Computed values

compound  space group  system  method  remark  result  observed
Ta2O5  C2/m  started as C2/m  DFT-PBEsol  -  minimum pair distance r_min around Ta sites 1.857 Å  -
Hf2Zr3O10  I4/mmm  under biaxial strain of +2% in the (001) plane  MACE-MPA-0 (machine-learned potential)  -  E_strained − E_unstrained 16.02 meV atom⁻¹; mean in-plane stress σ_∥ (positive = tensile) 11.09 GPa  -
GePdNi2Si4  Pm  -  PET-OMat-S (machine-learned potential)  without LO-TO splitting  highest optical phonon frequency at Γ 377 1/cm  -
rock-salt scandium monoselenide  -  -  DFT-PBE  -  V/N 20.6 Å³ per atom  volume = 20.09 Å³/atom (diffraction)
Sn2ZrTiO6  P4mm  -  GW (G0W0@PBEsol)  -  calculated E_g^dir 3.255 eV  -
Sn5GeSi4  R3m  under biaxial strain of +1% in the (11-20) plane  DFT-PBEsol  -  average DOS within approximately ±0.2 eV of the Fermi level 0.194 states/eV per atom; E_strained − E_unstrained 1.479 meV atom⁻¹; mean in-plane stress σ_∥ (positive = tensile) 0.868 GPa  -
OsRu3As8  C2/m  -  HSEsol  doubtful: the step to a band edge, which was taken from another method's bands, may not hold here  calculated E_gap 1.23 eV  -
Ge4Si  C2/m  under biaxial strain of -0.8% in the (100) plane  GFN1-xTB (tight binding)  -  E_strained − E_unstrained 1.320 meV atom⁻¹; mean in-plane stress σ_∥ (positive = tensile) -1.113 GPa  -
LiAlVP3  Ama2  -  DFT-PBE  -  average DOS within approximately ±0.4 eV of the Fermi level 0.387 states/eV per atom  -
Ru3Ni  P-6m2  -  PET-OMat-S (machine-learned potential)  -  lowest Γ-point phonon frequency excluding acoustic modes (imaginary reported as negative) 130.0 1/cm  -
CaY  Pm-3m  -  DFT-PBE  -  V/N 35.8 Å³ per atom  -
Mn2Ni4InGa  R-3m  -3.6% uniaxial strain along [1-100]  DFT-PBEsol  -  V/N 12.4 Å³ per atom  -
Sn2O3 (tin sesquioxide)  P2_1/c  -  HSE06@PBE  -  calculated E_g^dir 2.236 eV  -
Co2AgCu2  C2/m  uniaxial ε_[001] = +2%, ε_⊥ = 0  DFT-PBEsol  -  average DOS within approximately ±0.2 eV of the Fermi level 0.942 states/eV per atom; spin polarization near the Fermi level -66.31 %; maximum spin magnetic moment on a single atom 1.643 Bohr magnetons; E_strained − E_unstrained 2.819 meV atom⁻¹; uniaxial stress (+ tensile, − compressive) 4.029 GPa  -
Sn2CGe  P-4m2  -  LAK  -  V/N 22.8 Å³ per atom  -
Mg2ZnO3  Immm  under biaxial strain of +1.5% in the (001) plane  DFT-PBE  doubtful  hole effective mass (harmonic mean over directions) 2.385 m0  -
MgO (magnesium oxide)  P4_2/mnm  lattice parameters set to ZnO values  DFT-PBEsol  without LO-TO splitting  highest optical phonon frequency at Γ 613 1/cm  unstrained MgO (rocksalt, Fm-3m): highest zone-centre phonon = 396 cm⁻¹ (single crystal, 300 K, infrared spectroscopic ellipsometry)
InGaAsBi  Pmm2  +1.2% biaxial strain in the (100) plane  DFT (LDA)  -  average DOS within approximately ±0.2 eV of the Fermi level 0.147 states/eV per atom  -
NaSi2N3  Cmc2_1  uniaxial ε_[010] = -2.4%, ε_⊥ = 0  GW (G0W0@PBE)  -  calculated E_gap 6.29 eV  -
SiO2 (silica)  Ima2  under uniaxial strain of +2% in the [100] direction  DFT-PBEsol  -  cell length a 10.06 Å; unit-cell edge length b 8.472 Å; length of lattice vector c 5.126 Å; density ρ 1.827 g/cm^3; average nearest-neighbor distance 1.617 Å; shortest O–neighbor distance in the first coordination shell 1.610 Å  unstrained SiO2 (phase not stated): density = 2.65 g/cm³ (crystalline)
TiMo2ReS8  P-6m2  under +3% shear between [11-20] and [1-100]  rev-vdW-DF2  -  E_strained − E_unstrained 2.176 meV atom⁻¹; shearing stress (τ) 1.352 GPa  -
Ge8S3Se5  C2/m  1.5 GPa  DFT (r2SCAN)  -  cell length a 13.44 Å; unit-cell edge length b 7.767 Å; length of lattice vector c 6.729 Å; density ρ 5.378 g/cm^3; average nearest-neighbor distance 2.722 Å; shortest Ge–neighbor distance in the first coordination shell 2.699 Å  -
hcp nickel  -  -  DFT-PBEsol  -  net spin moment 0.64 μB per atom  Ni (fcc, Fm-3m): saturation moment per atom = 0.604 μB
BiSbS3  R3m  -  PET-MAD-S 1.6+D3(BJ) (machine-learned potential)  -  V/N 25.0 Å³ per atom  -